Computed values

chalcopyrite copper gallium sulfide / PBEsol, Reuss's bound at 300 K, on the crystal relaxed again in that / bulk modulus B0 84 GPa; vs experimental value: bulk modulus = 96 GPa
rock-salt calcium telluride (No. 225) / AM05 / bulk modulus B0 38 GPa; vs experimental value: bulk modulus = 41.8 GPa (high-pressure X-ray diffraction)
rock-salt yttrium antimonide / SCAN / bulk modulus B0 61 GPa; vs experimental value: bulk modulus = 58 GPa
rhombohedral Sb2Te3 (R-3m) / rVV10 / bulk modulus B0 35 GPa; vs experimental value: bulk modulus = 30.2 GPa (powder, high-pressure X-ray diffraction)
NiCeC2 (No. 38) / r²SCAN+rVV10 / bulk modulus B0 146 GPa
hcp zinc / OFR2 / bulk modulus B0 79 GPa; vs experimental value: bulk modulus = 68.3 GPa (single crystal, 295 K)
scheelite lithium lutetium fluoride / r²SCAN0 / bulk modulus B0 96 GPa; vs experimental value: bulk modulus = 85 GPa (tetragonal I4_1/a, Birch-Murnaghan fit to experimental P-V data)
RhSb3 (rhodium triantimonide) (No. 204) / revPBE / bulk modulus B0 84 GPa; vs experimental value: bulk modulus = 95 GPa (skutterudite, powder, 298 K, Birch fit below 10 GPa, B0' fixed at 6, high-pressure XRD)
filled skutterudite Fe4PrP12 / r²SCAN+D3 / bulk modulus B0 171 GPa
α-alumina (No. 167) / r²SCAN+rVV10 / bulk modulus B0 260 GPa; vs experimental value: bulk modulus = 251 GPa (corundum, adiabatic)
half-Heusler titanium cobalt antimonide / optB88-vdW / bulk modulus B0 142 GPa
L12 Rh3Nb / r2SCAN / bulk modulus B0 274 GPa
wurtzite zinc oxide (No. 186) / B3LYP / bulk modulus B0 137 GPa; vs experimental value: bulk modulus = 141.4 GPa
CuMnO2 (C2/m) / PBEsol / bulk modulus B0 123 GPa; vs experimental value: bulk modulus = 116 GPa (monoclinic distorted delafossite, powder, synchrotron XRD in diamond anvil cell)
chalcopyrite ZnGeP2 (I-42d) / r²SCAN0 / bulk modulus B0 90 GPa; vs experimental value: bulk modulus = 79 GPa (energy-dispersive x-ray diffraction in a diamond anvil cell)
Ti4AlN3 MAX phase / r²SCAN+D4 / bulk modulus B0 216 GPa; vs experimental value: bulk modulus = 216 GPa (MAX phase)